{"formula": "chalcopyrite MgSiAs2", "sg": "I-42d", "xc": "HSE06", "theoretical smallest valence-to-conduction band separation at the same k-point [eV]": 1.82, "density [g/cm³]": 3.58, "E_hull (compound itself excluded from the hull) [meV per atom]": -14, "measured": "band gap = 1.83 eV"}
{"formula": "Hg2SbF7", "sg": "Cmcm", "xc": "HSE06", "theoretical smallest valence-to-conduction band separation at the same k-point [eV]": 3.75}
{"formula": "Cs2CF6", "sg": "Fm-3m", "xc": "HSE06", "theoretical smallest valence-to-conduction band separation at the same k-point [eV]": 7.91, "density [g/cm³]": 3.80, "E_hull (compound itself excluded from the hull) [meV per atom]": 427}
{"formula": "YI3", "sg": "R-3", "xc": "HSE06", "theoretical smallest valence-to-conduction band separation at the same k-point [eV]": 3.93, "theoretical SOC-corrected band gap [eV]": 3.34}
{"formula": "KCu3Te2", "sg": "C2/m", "xc": "HSE06", "theoretical smallest valence-to-conduction band separation at the same k-point [eV]": 1.13}
{"formula": "Ti2N2IBr", "sg": "Pmmn", "xc": "HSE06", "theoretical smallest valence-to-conduction band separation at the same k-point [eV]": 0.62}
{"formula": "K2ZnGeO4", "sg": "I-4", "xc": "HSE06", "theoretical smallest valence-to-conduction band separation at the same k-point [eV]": 4.71}
{"formula": "SiI2", "sg": "R-3m", "xc": "HSE06", "theoretical smallest valence-to-conduction band separation at the same k-point [eV]": 2.26}
{"formula": "KSnCl3", "sg": "R3c", "xc": "HSE06", "theoretical smallest valence-to-conduction band separation at the same k-point [eV]": 2.86}
{"formula": "RbNaTa2O6", "sg": "C2/m", "xc": "r²SCAN", "theoretical smallest valence-to-conduction band separation at the same k-point [eV]": 4.08}
{"formula": "HfNI", "sg": "R-3m", "xc": "HSE06+D3", "theoretical smallest valence-to-conduction band separation at the same k-point [eV]": 3.04, "density [g/cm³]": 8.96, "E_hull (compound itself excluded from the hull) [meV per atom]": -102}
{"formula": "CdSnO3", "sg": "Pnma", "xc": "r²SCAN", "theoretical smallest valence-to-conduction band separation at the same k-point [eV]": 1.62, "measured": "band gap = 3.0 eV (powder)"}
{"formula": "Ruddlesden-Popper Sr2SnO4", "sg": "I4/mmm", "xc": "HSE06", "theoretical smallest valence-to-conduction band separation at the same k-point [eV]": 4.98, "measured": "Sr2SnO4 (Cmce): optical gap = 4.6 eV (roughly, at an unstated temperature, by optical absorption)"}
{"formula": "Cs2NaSc3Hf2S10", "sg": "Cm", "xc": "HSE06", "theoretical smallest valence-to-conduction band separation at the same k-point [eV]": 2.93, "theoretical SOC-corrected band gap [eV]": 2.55}
{"formula": "UO3", "sg": "Cmcm", "xc": "HSE06", "theoretical smallest valence-to-conduction band separation at the same k-point [eV]": 3.66, "measured": "UO3 (P21): band gap = 2.17 eV (experimental value quoted from Idriss)"}
{"formula": "(NH4)3Ga2(PO4)3", "sg": "C2/c", "xc": "HSE06", "theoretical smallest valence-to-conduction band separation at the same k-point [eV]": 6.24}